| formula | space group | method | formation energy [eV/atom] | experiment |
|---|---|---|---|---|
| monoclinic Gd2Y3P4 | C2/m, no. 12 | r2SCAN | -1.63 | - |
| VTcI6 | Fdd2 | r2SCAN+rVV10 | -0.46 | - |
| cubic NiCu3N | Pm-3m, no. 221 | PBEsol | 0.30 | - |
| monoclinic Ba2CeO4 | P2_1/c, no. 14 | r2SCAN | -3.24 | - |
| orthorhombic LuFeCo | Imma, no. 74 | PBE | -0.24 | - |
| Heusler Ni2TiGa | Fm-3m | r2SCAN | -0.56 | formation enthalpy -170 kJ/mol (298 K, direct reaction calorimetry) |
| tetragonal Ta4Os4Rh | P4/mmm, no. 123 | PBE | -0.25 | - |
| tetragonal AgGaSi2P4 | I-4, no. 82 | HSEsol | -0.26 | - |
| orthorhombic W2OsB2 | Pnnm, no. 58 | r2SCAN | -0.27 | - |
| orthorhombic SbF3 (antimony trifluoride) | Pnma, no. 62 | r2SCAN | -2.48 | SbF3 (Ama2): formation enthalpy -907 kJ/mol |
| cubic LiZnN (lithium zinc nitride) | F-43m, no. 216 | r2SCAN | -0.38 | formation enthalpy -0.475 eV/atom (powder, high-temperature oxide melt drop solution calorimetry) |
| D03 FeCo3 | - | PBE | 0.03 | - |
| cubic Ru2HfIn | Fm-3m, no. 225 | r2SCAN | -0.50 | - |
| cubic Cs3NaS | Pm-3m, no. 221 | PBE | -0.56 | - |
| orthorhombic Rb2VOF5 | Imm2, no. 44 | r2SCAN | -3.01 | - |
| tetragonal ThMnCoSi2 | I4/mmm, no. 139 | r2SCAN | -0.67 | - |